First-principles data

tetragonal ordered Sr0.5Ca0.5F2 (P4/mmm, #123), (3,3) superlattice / DFT (PBEsol) / volume 15 Å³/atom
tetragonal ordered InSe0.5S0.5 (P4/nmm, #129), (4,4) superlattice / DFT (PBEsol) / volume 23 Å³/atom
cubic perovskite BaNbO3 (Pm-3m) / MACE-MPA-0 (machine-learned potential) / volume 14 Å³/atom; vs observed: volume 13.18 Å³/atom (diffraction)
monoclinic Ti2Ta2C3 (C2/m, #12) / r2SCAN meta-GGA / volume 12 Å³/atom
monoclinic SrAgBiSe3 (P21/m, #11) / DFT (PBEsol) / volume 26 Å³/atom
MgPd3 (Pmmn) / r2SCAN meta-GGA / volume 15 Å³/atom
rock-salt InP (Fm-3m, #225) / DFT (PBEsol) / volume 20 Å³/atom; vs observed: InP (F-43m): volume 25.41 Å³/atom (diffraction)
rhombohedral NbMoS4 (R3m, #160), (2,2) superlattice / rVV10 / volume 19 Å³/atom
tetragonal CuPdSn (I4/mmm, #139) / MACE-MPA-0 (machine-learned potential) / volume 17 Å³/atom
CeIrSi (I41md) / HSE12s / volume 20 Å³/atom; vs observed: CeIrSi (P213): volume 20.75 Å³/atom (diffraction)
rhombohedral CsPbP (R3m, #160) / DFT (PBEsol) / volume 34 Å³/atom
trigonal CsRbAgCuTe2 (P3m1, #156), (1,1) superlattice / DFT (PBEsol) / volume 33 Å³/atom
orthorhombic HfZr2AlN (Cmcm, #63) / r2SCAN meta-GGA / volume 17 Å³/atom
monoclinic SrCaAgMg (Pm, #6), (1,1) superlattice / HSE06 hybrid DFT / volume 34 Å³/atom
monoclinic GaVO4 (P2/c, #13) / r2SCAN meta-GGA / volume 10 Å³/atom
orthorhombic NbPt (Pmma, #51) / PET-OMat-S (machine-learned potential) / volume 17 Å³/atom